DFT results

Within DFT (LDA), KAlSnPbO<sub>6</sub> (R3) is found to have a formation energy per atom of -2.1 eV atom⁻¹.
zvyagintsevite (Pd<sub>3</sub>Pb) was studied in DFT-PBEsol, where its formation energy per atom equals -0.3 eV atom⁻¹. Experimentally, it has a formation enthalpy of -118.4 kJ/mol (high-temperature direct synthesis calorimetry).
Within DFT-PBEsol, NaIn<sub>3</sub>P<sub>2</sub>Te<sub>2</sub> (P-4m2) is found to have a formation energy per atom of -0.3 eV atom⁻¹.
ZrSnSSe3 (Cm) was studied in rVV10, where its formation energy per atom equals -0.8 eV atom⁻¹.
Li<sub>3</sub>GaTe<sub>4</sub> (I-42m) was studied in MS1 (remark: doubtful: it includes the strain energy of another functional's geometry), where its formation energy per atom equals -0.5 eV atom⁻¹.
Within PET-OMat-S (machine-learned potential), MgV<sub>3</sub>N (Pm-3m) is found to have a formation energy per atom of -0.4 eV atom⁻¹.
Within DFT (LDA), LiTiRhSn (F-43m) is found to have a formation energy per atom of -0.7 eV atom⁻¹.
Rb2SnSb2 (Ibam) was studied in DFT (r2SCAN), where its formation energy per atom equals -0.5 eV atom⁻¹.
Within DFT (r2SCAN), Mg<sub>2</sub>Ge<sub>3</sub> (C2/m) is found to have a formation energy per atom of 0.1 eV atom⁻¹.
Within vdW-DF-C09, MgTi<sub>3</sub>Fe<sub>4</sub> (R-3m) (remark: doubtful: it includes the strain energy of another functional's geometry) is found to have a formation energy per atom of -0.1 eV atom⁻¹.
Within DFT-PBEsol, Hf2FeCu (P4/mmm) is found to have a formation energy per atom of -0.2 eV atom⁻¹.
Within hybrid DFT (HSE06), Mn<sub>2</sub>Fe<sub>3</sub>Pd<sub>2</sub>Ni<sub>3</sub> (P4/mmm) (remark: doubtful: it includes the strain energy of another functional's geometry) is found to have a formation energy per atom of -0.2 eV atom⁻¹.
BaCa<sub>2</sub>AlO<sub>4</sub>F (I4/mcm) was studied in hybrid DFT (HSE06), where its formation energy per atom equals -3.2 eV atom⁻¹.
Al2Zr2TeSe (P4mm) was studied in hybrid DFT (HSE06) (remark: doubtful: it includes the strain energy of another functional's geometry), where its formation energy per atom equals -0.4 eV atom⁻¹.
L12 Ni<sub>3</sub>Ge was studied in hybrid DFT (HSE06), where its formation energy per atom equals -0.2 eV atom⁻¹. As measured, it has a formation enthalpy of -117 kJ/mol.
In<sub>7</sub>P<sub>4</sub>As<sub>3</sub> (R3m) (R3m order with 43% unlike pairs) was studied in r²SCAN+rVV10 (remark: doubtful: it includes the strain energy of another functional's geometry), where its formation energy per atom equals -0.3 eV atom⁻¹.